compound & symmetry & system & observed & method & remark & result \\
\hline
BiCs$_{2}$Tl & Fm$\bar{3}$m & - & - & PBE & - & theoretical band-gap energy 0.19 eV \\
I$_{5}$Li$_{4}$Tl & I4/m & - & - & r²SCAN+rVV10 & - & ΔH$_{f}$ -1.19 eV atom⁻¹ \\
BaCo$_{4}$O$_{12}$Sr$_{3}$ & P$\bar{1}$ & - & - & r²SCAN+U & the crystal is unstable & reaction energy for O$_{2}$ evolution -1.90 eV per molecule \\
CoCrF$_{6}$ & P$\bar{1}$ & - & - & r²SCAN+U & - & theoretical smallest direct band-gap energy E$_{g}$,dir 1.04 eV \\
Gd2GeI2 & P-3m1 & - & - & r²SCAN+rVV10 & - & theoretical band-gap energy 0.36 eV \\
Li$_{4}$MgO$_{3}$ & C222$_{1}$ & - & - & r2SCAN & - & density ρ 2.28 g/cc; cohesive energy 4.21 eV atom⁻¹ \\
Au$_{3}$KS$_{2}$ & P$\bar{3}$m1 & - & - & r2SCAN & - & high-frequency dielectric constant ε$_{∞}$ (r2SCAN) 5.72 \\
rutile MnF2 & P42/mnm & - & ordered moment 5.12 μB (for Mn, neutron powder diffraction) & r²SCAN+U & - & largest atomic magnetic moment 4.26 μ_B; saturation magnetization 0.00 T; energy of the lowest non-ferromagnetic order relative to the ferromagnetic state -18.3 meV per magnetic atom \\
KMn$_{3}$O$_{6}$ & P2/m & - & - & r2SCAN & - & magnetization M 0.00 Bohr magnetons per atom \\
In$_{2}$MgPo$_{4}$ & I$\bar{4}$2m & - & - & r²SCAN+rVV10 & - & density ρ 6.86 g/cc; E$_{hull}$ (compound itself excluded from the hull) -10 meV atom⁻¹; cohesive energy 2.82 eV atom⁻¹ \\
Mn2Ir2Al & I4/mmm & - & - & r2SCAN & - & ΔH$_{f}$ -0.64 eV atom⁻¹ \\
Br$_{11}$Cu$_{4}$Rb$_{4}$ & P4/mmm & - & - & r²SCAN+rVV10 & - & elastic shear modulus 14 GPa; Young's modulus E 37 GPa \\
Ce$_{10}$Co$_{2}$Si$_{5}$ & I422 & - & - & r2SCAN & - & largest atomic magnetic moment 0.95 μ_B; saturation magnetization 0.00 T; unsigned degree of spin polarisation at E$_{F}$ 0.0 %; energy of the lowest non-ferromagnetic order relative to the ferromagnetic state -4 meV per magnetic atom \\
CsYZnTe2S & Cmcm & - & - & r2SCAN & - & elastic shear modulus 13 GPa; Young's modulus E 33 GPa \\
BiKO$_{2}$ & C2/c & - & - & r²SCAN+rVV10 & - & ΔH$_{f}$ -1.54 eV atom⁻¹ \\
Cl$_{6}$PdTl$_{2}$ & Fm$\bar{3}$m & - & - & PBE & - & density ρ 4.77 g/cc; E$_{hull}$ (compound itself excluded from the hull) -20 meV atom⁻¹; cohesive energy 2.58 eV atom⁻¹ \\
Ta2O3Cl3 & P4/mmm & - & - & HSE06 & - & theoretical smallest direct band-gap energy E$_{g}$,dir 1.87 eV \\
LiSr2Mg & Fm-3m & - & - & r2SCAN & - & ΔH$_{f}$ -0.01 eV atom⁻¹ \\
CrKNa$_{2}$O$_{4}$ & I$\bar{4}$2m & - & - & r²SCAN+U & - & density ρ 2.83 g/cc \\
Ge$_{2}$W & I4/mmm & - & - & r2SCAN & - & magnetization M 0.00 Bohr magnetons per atom \\
CaGaPd & Pnma & - & - & r2SCAN & - & ΔH$_{f}$ -0.77 eV atom⁻¹ \\
BIn$_{2}$Tm$_{6}$ & Fm$\bar{3}$m & - & - & PBEsol, harmonic & - & softest optical mode frequency at q = 0 in GGA-PBEsol (negative if unstable) 36 1/cm; GGA-PBEsol frequency of the top Gamma-point phonon excluding the LO shift 500 1/cm; PBEsol frequency of the softest cell-doubling mode (negative values denote imaginary modes) 39 1/cm; most negative phonon frequency (PBEsol, 0 if no imaginary modes) 0 1/cm; ω$_{max}$ (PBEsol phonons) 526 1/cm; centroid of the PBEsol phonon density of states 137 1/cm \\
CuNbO$_{3}$ & C2/m & gap: HSE06, wavelength: 589, thickness: 500 & - & r²SCAN with independent particles and HSE06's gap & - & polarization anisotropy of the absorption onset 0.03 eV; optical absorption coefficient α at 589 nm 0.00 per μm; photovoltaic efficiency limit for an absorber thickness of 500 nm 14.8 %; electronic contribution to the relative permittivity at the independent-particle level 5.41 \\
Ca$_{6}$Rh & P$\bar{3}$1m & - & - & r²SCAN+rVV10 & - & ΔH$_{f}$ -0.16 eV atom⁻¹ \\